First-principles data

Hg2P4SiSn [#82] | DFT (PBEsol) | calculated largest energy gap near the Fermi level 0.437 eV | calculated E_LUMO − E_HOMO 0.437 eV
chalcopyrite silver aluminium sulfide [#122], substitutional Pb impurity at the Al site (Pb_Al), substituted fraction x = 1/8 | DD-PBE0 | calculated largest energy gap near the Fermi level 1.508 eV | calculated E_LUMO − E_HOMO 0.000 eV [measured: undoped AgAlS2 (I-42d): band gap 3.19 eV (single crystal, 300 K, thermoreflectance)]
GaIn7P8 [#8] | DFT (r2SCAN) | calculated largest energy gap near the Fermi level 1.021 eV | calculated E_LUMO − E_HOMO 1.021 eV
C4HgN4Se4Zn [#82] | DFT (PBEsol) | calculated largest energy gap near the Fermi level 2.383 eV | calculated E_LUMO − E_HOMO 2.383 eV
beta-magnesium molybdate | r2SCAN+rVV10 | calculated largest energy gap near the Fermi level 4.284 eV | calculated E_LUMO − E_HOMO 4.284 eV [measured: optical gap 4.97 eV (the energy at which the edge's Urbach tails converge, from 100 to 500 K, by optical absorption, on a single crystal)]
AgC2Cs [#131], substitutional As impurity at the C site (As_C), substituted fraction x = 1/16 | DFT (PBEsol) | calculated largest energy gap near the Fermi level 1.732 eV | calculated E_LUMO − E_HOMO 0.080 eV
zinc blende magnesium selenide, substitutional Ni impurity at the Mg site (Ni_Mg), substituted fraction x = 1/27 | rev-vdW-DF2 | calculated largest energy gap near the Fermi level 1.408 eV | calculated E_LUMO − E_HOMO 0.000 eV [measured: undoped MgSe (zinc blende, F-43m): band gap 4.05 eV (300 K)]
AuBi2Cs3Rb2 [#166], neutral Rb vacancy (V_Rb), 32-atom host supercell | hybrid DFT (HSE06) | calculated largest energy gap near the Fermi level 0.749 eV | total magnetization of the cell 1 Bohr magnetons | maximum atom-resolved spin moment 0.062 Bohr magnetons